At the rSCAN level, Ba2LaSbO6 (R-3) (-1.5% biaxial strain in the (0001) plane) shows a hole effective mass m$_{h}$* harmonically averaged over directions of 7.446 mₑ, a strain energy of 5.009 meV/atom and an average in-plane stress (σ$_{xx}$ + σ$_{yy}$)/2 (tensile > 0) of -3.116 GPa.
At the r2SCAN meta-GGA level, ZrCrNb$_{2}$C$_{4}$ (C2/m, No. 12) shows a calculated band gap of 0.00 eV.
According to r2SCAN meta-GGA, Sr3Al3Ge2NbO14 (P321) has a ΔE$_{f}$ of -3.00 eV atom⁻¹.
According to LDA+SOC, ZrPd3 (Pm-3m) has an average DOS within approximately ±0.2 eV of the Fermi level of 0.431 states/eV per atom and an average electron speed at the Fermi level of 2.400 10⁵ m/s.
According to r2SCAN meta-GGA, Cu$_{4}$In$_{4}$Se$_{7}$S (Imm2, No. 44) (ε_[010] = -3.6%, uniaxial) has a strain energy of 7.410 meV/atom and a σ (uniaxial, tension positive) of -2.652 GPa.
At the r2SCAN meta-GGA level, Sr2AgSb (Fm-3m) (remark: doubtful: the gap is so narrow that the bands may be inverted) shows an effective mass of electrons of 0.16 mₑ.
At the r²SCAN+D3(BJ)-ATM level, C$_{6}$H$_{4}$S$_{4}$ (P2$_{1}$/c, No. 14) (under 3 GPa pressure) shows a cell volume per atom of 11.8 Å3/atom. In experiments on C6H4S4 (P21/c) at ambient pressure, the volume is 13.96 Å³/atom (150 K, diffraction).
At the r2SCAN meta-GGA level, BaScCuSe3 (Cmcm) (+1.5% uniaxial strain along [100]) shows an effective mass of electrons of 0.69 mₑ.
According to DFT (PBEsol), Ta$_{2}$MoGe$_{2}$Si$_{4}$ (C2, No. 5) (under 9 GPa pressure) has a calculated band gap of 0.00 eV.
At the r2SCAN meta-GGA level, La$_{3}$Co$_{7}$Pd$_{2}$ (R-3m, No. 166) (at the lattice parameters of La$_{3}$Ir$_{7}$Pd$_{2}$) shows an average nearest-neighbor distance of 2.656 Å and a d$_{avg}$ (Co site to first-shell neighbours) of 2.681 Å.
At the BEEF-vdW level, FeCu$_{2}$ (P2$_{1}$/m, No. 11) (remark: not the ground state; doubtful: it includes the strain energy of another functional's geometry) shows a ΔE$_{f}$ of 0.24 eV atom⁻¹.
According to PET-OMAD-S (machine-learned potential), NbV5 (Cmmm) has a ΔE$_{f}$ of 0.03 eV atom⁻¹.